## MnP-type iron monophosphide (Pnma)
PBEsol results
remark: not the ground state
volume per atom: 10.9 A^3/atom
measured: volume 11.80 Å³/atom (diffraction)

## MgO (Fm-3m), +2.4% biaxial strain in the (111) plane, other dimensions held
PBE results
remark: without LO-TO splitting
highest optical phonon frequency at Γ: 328 1/cm
measured: unstrained MgO (rocksalt, Fm-3m): highest zone-centre phonon 396 cm⁻¹ (single crystal, 300 K, infrared spectroscopic ellipsometry)

## BeO (P42/mnm), -2% biaxial strain in the (001) plane
PBE results
remark: without LO-TO splitting
highest optical phonon frequency at Γ: 965 1/cm
measured: unstrained BeO (bromellite, P63mc): highest zone-centre phonon 1097 cm⁻¹ (Raman)

## zinc silicate phase II, -1.5% biaxial strain parallel to (001)
r2SCAN results
volume per atom: 11.3 A^3/atom
measured: unstrained Zn2SiO4 (R-3): volume 12.52 Å³/atom (diffraction)

## Li2 Nb1 O6 Ta1 (R3)
HSE06@PBE results
calculated band-gap energy: 5.99 eV

## Ge1 Rh3 V2 (P63/mmc)
PBE results
unit-cell edge length a: 5.268 Å
unit cell dimension c: 7.336 Å

## yttrium scandate (R3c)
HSE06 results
calculated band-gap energy: 6.32 eV
measured: YScO3 (phase not stated): band gap 5.8 eV (film, co-sputtered on Ge)

## Cu1 Fe1 O12 V4 (P-1), -1% strain applied along the [100] axis
LDA results
maximum distance from O to its first-shell neighbors: 2.007 Å
⟨ε_⊥⟩: -0.698 %

## Al2 Ga1 In1 N4 (P-4m2)
AM05 results
calculated minimum direct energy gap: 1.836 eV

## Ge1 Ni4 Si3 (Cmc21)
PET-OMat-S (machine-learned potential) results
remark: doubtful: it relaxed to a cell whose proportions differ from the given one's by over 8%
G_Hill: 61.03 GPa
VRH-averaged elastic modulus E: 161.9 GPa
Poisson's ratio from the Hill-averaged bulk and shear moduli: 0.326
polycrystalline longitudinal sound velocity: 6.029 km s⁻¹
S-wave velocity of the polycrystalline material: 3.062 km s⁻¹
Debye temperature from elastic constants: 440.4 K

## Ga1 In2 P3 (I-4m2)
PBE results
calculated band-gap energy: 0.85 eV

## tungsten disulfide (P63/mmc), +3.6% (0001) biaxial strain, out-of-plane dimension fixed
PBE+D3(BJ) results
energy relative to the unstrained structure: 39.28 meV per atom
average in-plane stress (σ_xx + σ_yy)/2 (tensile > 0): 9.582 GPa

## Al4P3N (P-43m)
PET-MAD-S 1.6 (machine-learned potential) results
bulk modulus: 104 GPa

## As2 O7 Si1 (P63/m)
revTPSS results
electron effective mass: 0.54 m0

## Hf2 Na1 O6 Sc1 (Pmm2)
PBE results
remark: doubtful
hole effective mass (harmonic mean over directions): 1.802 m0

## zinc tin nitride (P-6m2)
PBE+D3(BJ) results
crystallographic density D_x: 5.956 g/cm³
nearest-neighbor distance averaged over all atoms: 1.990 Å
unit-cell edge length a: 3.447 Å
unit cell dimension c: 5.748 Å
average Sn-site bond length (3 nearest neighbors): 1.990 Å

## SrSnO2 (R3m)
PBE results
remark: without LO-TO splitting
highest optical phonon frequency at Γ: 476 1/cm

## silver nitrate (R3c), -2% strain applied along the [0001] axis
PBEsol results
⟨ε_⊥⟩: 0.622 %

## N5 Ti3 Zr2 (C2/m), +2.4% strain applied along the [001] axis
PBE results
volume per atom: 10.8 A^3/atom

## Al1 In1 O3 (R3c), +4.5% (0001) biaxial strain, out-of-plane dimension fixed
PBE results
hole effective mass (harmonic mean over directions): 2.785 m0
energy relative to the unstrained structure: 57.71 meV per atom
average in-plane stress (σ_xx + σ_yy)/2 (tensile > 0): 18.02 GPa

## Ga2 S2 Se1 (Imm2)
PBEsol results
volume per atom: 22.1 A^3/atom

## Ca2 Mg1 O6 Os1 (Fm-3m)
PBEsol results
crystallographic density D_x: 5.588 g/cm³
nearest-neighbor distance averaged over all atoms: 2.076 Å
unit-cell edge length a: 7.744 Å
average Ca-site bond length (12 nearest neighbors): 2.738 Å

## TaAl (P4/mmm), +2% uniaxial strain along [001]
PET-OMat-S (machine-learned potential) results
energy relative to the unstrained structure: 4.131 meV per atom
σ (uniaxial, tension positive): 3.996 GPa

## CaCu5 (P6/mmm), +0.5% biaxial strain in the (0001) plane
PBEsol results
remark: doubtful
energy relative to the unstrained structure: 0.246 meV per atom

## MgGeN2 (P3m1), at 12 GPa
HSE06@PBE results
calculated minimum direct energy gap: 1.939 eV
measured: MgGeN2 (Pna21): band gap 4.28 eV (film, optical transmittance)

## zinc indium selenide (Aem2)
PBE+D3(BJ) results
remark: doubtful
hole effective mass (harmonic mean over directions): 0.226 m0

## Li2 O6 Sb1 Ta1 (R3)
PET-OMat-S+D3(BJ) (machine-learned potential) results
lowest zone-center optical phonon frequency (negative if imaginary): 161.5 1/cm

## L12 NbCo3
PBE results
average DOS within approximately ±0.2 eV of the Fermi level: 0.998 states/eV per atom
average Fermi velocity: 2.577 10⁵ m/s

## Ba1 Hf2 O6 Sr1 (P4/mmm), +4.5% shear, axes [110] and [001]
RPBE results
calculated band-gap energy: 3.49 eV

## C5 Si3 Ti2 (R3m), +3% biaxial strain parallel to (0001)
MACE-MPA-0 (machine-learned potential) results
volume per atom: 12.1 A^3/atom

## Bi1 O6 Pb2 Ta1 (Amm2), +2.4% biaxial strain parallel to (001)
SevenNet-0 (machine-learned potential) results
energy relative to the unstrained structure: 6.670 meV per atom
average in-plane stress (σ_xx + σ_yy)/2 (tensile > 0): 2.517 GPa

## rock-salt InN (Fm-3m), +0.8% biaxial strain in the (001) plane
PW91 results
energy relative to the unstrained structure: 1.301 meV per atom
average in-plane stress (σ_xx + σ_yy)/2 (tensile > 0): 1.965 GPa